Q: What does MACE-MPA-0+D3(BJ) (machine-learned potential) give for a two-dimensional (2D) nanosheet of aluminum oxychloride (No. 29) (1 ML)?
A: The formation energy is -2.54 eV per atom.

Task: estimate the r2SCAN result for NbMoC2 (P-62m).
Answer: formation energy -0.22 eV per atom

Q: What does HISS give for Ru3Ir (No. 194)?
A: The calculated band-gap energy is 0.00 eV.

Q: What does r2SCAN give for Ge substituting for C in Ag2CO3 (P21/m) (1 in 6)?
A: The substitutional energy is 0.13 eV.

Task: estimate the r2SCAN result for a neutral missing Al atom in YZn2Al2 (No. 139) (25-site supercell).
Answer: mean outward relaxation of the nearest neighbours around the defect -0.077 Å and max. displacement of host atoms 0.207 Å

Q: What does r2SCAN give for a neutral Pd antisite on the Sn site in Pd8AuSn2 (No. 71) (33-site supercell)?
A: The mean outward relaxation of the nearest neighbours around the defect is -0.004 Å and the max. displacement of host atoms is 0.023 Å.

Q: What does vdW-DF3-opt1 give for the (100) surface of NbPd7 (I4/mmm) (5.9 Å film)?
A: The calculated band-gap energy is 0.00 eV.

Q: What does HSE06 give for Fe2Pt2Pd5 (No. 12)?
A: The calculated band-gap energy is 0.00 eV.

Task: estimate the r2SCAN result for N substituting for O (site 2 of 3) in CsTaP2O8 (No. 12) (substitution level 1/24).
Answer: total magnetic moment per cell 1 μB and largest single-site spin moment (m_max) 0.551 μB

In the lab, NiC4N2H8O4 (C2/m) shows a volume of 8.53 Å³/atom (293 K, diffraction).
Q: What does r2SCAN+rVV10 give for NiC4N2H8O4 (C2/m)?
A: The atomic volume is 8.2 Å3/atom.

Q: What does HSEsol give for Au substituting for Cu in SrCuGa2Al (No. 119) (substitution level 1/5)?
A: The electronic DOS in a window of about ±0.4 eV centered on the Fermi energy is 0.304 states/eV per atom.

Q: What does MACE-MPA-0 (machine-learned potential) give for Sb substituting for Pt (site 1 of 2) in TiSn2Pt2Se10 (No. 156) (substitution level 1/6) (remark: doubtful: it includes the strain energy of another functional's geometry)?
A: The substitutional energy is 0.71 eV.

Task: estimate the r2SCAN result for NiNbO4 (No. 12).
Answer: shortest nearest-neighbor distance 1.784 Å

Q: What does PBEsol give for the (010) surface of MnRhP (Pnma) (5.4 Å film)?
A: The electronic DOS in a window of about ±0.2 eV centered on the Fermi energy is 0.518 states/eV per atom, the spin polarization near E_F is -13.74 % and the largest single-site spin moment (m_max) is 3.292 μB.

Q: What does r2SCAN give for the (110) surface plane of YNb2Ru3 (No. 123) (thickness t = 8.9 Å)?
A: The WF is 4.00 eV.

Q: What does PBEsol give for the (010) surface plane of Cu2CdGeSSe3 (No. 8) (thickness t = 16.0 Å)?
A: The surface energy σ is 0.56 J/m².

Q: What does r2SCAN give for Cd substituting for Sb in RbLi2SbBr6 (R-3) (1 in 4)?
A: The unit cell dimension a is 6.901 Å, the lattice parameter c is 24.83 Å, the average distance from the dopant site to its 6 nearest neighbors is 2.787 Å and the change in average atomic volume is -1.350 %.

Task: estimate the HSE06 result for the (11-20) surface of InAu2Sb (R-3m) (10.4 Å film) (remark: doubtful: the cell's symmetry or starting geometry may have kept it from a lower structure).
Answer: WF 4.51 eV

Task: estimate the AM05 result for the (110) surface of Zr2TiNi (P4mm) (6.5 Å film).
Answer: surface energy σ 1.96 J/m²

Task: estimate the r2SCAN result for a neutral P vacancy (site 1 of 2) in In6P2AsSb3 (Pmm2) (24-atom cell).
Answer: calculated energy gap between occupied and unoccupied states 0.000 eV

Task: estimate the PBEsol result for S substituting for O (5-fold site) in Sr2ZrO4 (No. 55) (substitution level 1/16).
Answer: calculated maximum gap around the Fermi energy 3.102 eV and calculated energy gap between occupied and unoccupied states 3.102 eV

Q: What does r2SCAN give for Cd substituting for Si in C54 titanium disilicide (6.25% Cd doping)?
A: The unit cell dimension a is 4.836 Å, the lattice constant b is 8.309 Å, the lattice parameter c is 8.609 Å, the average distance from the dopant site to its 10 nearest neighbors is 2.762 Å and the change in average atomic volume is 3.212 %.

Task: estimate the PBEsol result for a neutral vanadium antisite on the Al site in V4MoAl (No. 123) (24-site supercell).
Answer: electronic DOS in a window of about ±0.4 eV centered on the Fermi energy 1.058 states/eV per atom

Q: What does OFR2 give for Ru substituting for Ga (site 2 of 3) in ordered In0.625Ga0.375P0.625Sb0.375 (No. 1) (substitution level 1/6) (remark: doubtful: the moment doesn't fit the electron count, so bands are partly filled on this k-mesh)?
A: The total magnetic moment per cell is 0.772 μB and the largest single-site spin moment (m_max) is 0.337 μB.